Simulation summary

formula  space group  functional  result  expt.
GeSe  C2/m  optB86b-vdW  volume per atom 23.8 A^3/atom  GeSe (Pnma): volume 22.91 Å³/atom (diffraction)
wurtzite AlSb  No. 186  HSE06  theoretical band gap 1.65 eV  AlSb (F-43m): band gap 1.62 eV (300 K)
ThPd<sub>2</sub>S<sub>4</sub>  No. 88  r²SCAN  volume per atom 20.2 A^3/atom  -
Sr4Be2GeSi3O14  Cm  r²SCAN  static dielectric constant ε<sub>0</sub> 7.7  -
HfC<sub>2</sub>N<sub>4</sub>  No. 60  r²SCAN  mass density 3.80 g/cm3; energy above the convex hull of competing phases 24 meV/atom; cohesive energy (E<sub>coh</sub>) 6.46 eV atom⁻¹  -
PdPtBe4  F-43m  r²SCAN  mass density 9.28 g/cm3; energy above the convex hull of competing phases 115 meV/atom; cohesive energy (E<sub>coh</sub>) 4.61 eV atom⁻¹; electronic density of states at the Fermi level N(E<sub>F</sub>) 0.45 per eV per atom  -
SbBO4  I41/amd  r²SCAN  shear modulus 139 GPa; elastic modulus (E) 350 GPa  -
Ta<sub>8</sub>ZrHf<sub>3</sub>Sb<sub>3</sub>As  No. 25  r2SCAN, intrinsic part, bands filled at 300 K  spin-Hall conductivity (SHC) at the r²SCAN level -806 ħ/e S/cm; SHC for spin along the spin-current direction (r2SCAN) 421 ħ/e S/cm  -